SrBrCl in P-62m, hexagonal by PET-OMAD, quasi-harmonic to first order (on a structure that the potential relaxed and DFT didn't) -> average linear thermal expansion coefficient at 300 K (machine-learning potential) 28.0 ×10⁻⁶ K⁻¹, Grüneisen γ (300 K, ML potential) 2.09, axial thermal expansivity along a at T = 300 K using a machine-learned force field 23.8 ×10⁻⁶ K⁻¹, αb (300 K, MLIP) 23.8 ×10⁻⁶ K⁻¹, coefficient of linear thermal expansion parallel to c at 300 K (machine learning force field) 36.3 ×10⁻⁶ K⁻¹
4H-PbI2 by r2SCAN, of the electrons alone, at long wavelengths -> n_max − n_min 0.310, refractive index 2.366; vs observed: PbI2 (P-3m1): refractive index = 2.7
CsHF2 in Pmn21, orthorhombic, gap: G0W0 by the Bethe-Salpeter equation (on r2SCAN's bands, from G0W0's gap) -> calculated E_opt (lowest bright exciton, QP gap from G0W0) 9.26 eV
lithium zinc nitride LiZnN in P63mc, hexagonal by rev-vdW-DF2 -> formation energy from the elements -0.28 eV atom⁻¹; vs observed: LiZnN (F-43m): formation enthalpy = -137 kJ/mol (powder, high-temperature oxide melt drop solution calorimetry)
thallium niobium telluride Tl3NbTe4 in I-43m, cubic by DFT (r2SCAN) -> average volume per atom 36.9 A^3/atom
Ca2AsBr in R-3m, rhombohedral by G₀W₀@r2SCAN (with r2SCAN's spin-orbit coupling added) -> calculated lowest direct energy gap at the G0W0 level including spin–orbit interaction 2.71 eV, calculated Eg,dir − Eg (G0W0+SOC) 0.00 eV
PbPoO3 in R3c, rhombohedral by DFT (r2SCAN) -> formation energy from the elements -1.11 eV atom⁻¹
calcium lead bromide CaPbBr4 in Pnc2, orthorhombic by rev-vdW-DF2 -> average volume per atom 34.5 A^3/atom
Pd-Hg compound PdHg in P4/nmm, tetragonal by DFT (r2SCAN) -> ρ_calc 13.94 g/cc, signed distance to the hull of all other phases (positive above) 121 meV atom⁻¹, E_coh 2.38 eV atom⁻¹, density of states at the Fermi energy 0.35 per eV per atom; vs observed: PdHg (potarite, P4/mmm): density = 14.88 g/cm³ (measured on natural mineral)
potassium silver tantalum sulfide KAg2TaS4 in I-42m, tetragonal by DFT (r2SCAN) -> calculated smallest direct gap 1.19 eV
SmCuO2 in R-3m by a fit to the RPA's screening (on r2SCAN's bands) -> inverse range of the dielectric screening 1.29 Å⁻¹
lithium gold germanide LiAuGe in F-43m, cubic by r2SCAN, for the best-conducting or the mean polarisation (remark: above a zero of ε1 at 3.58 eV that is too damped to count) -> energy of the first plasmon for the polarisation of highest conductivity or averaged over polarisations 8.77 eV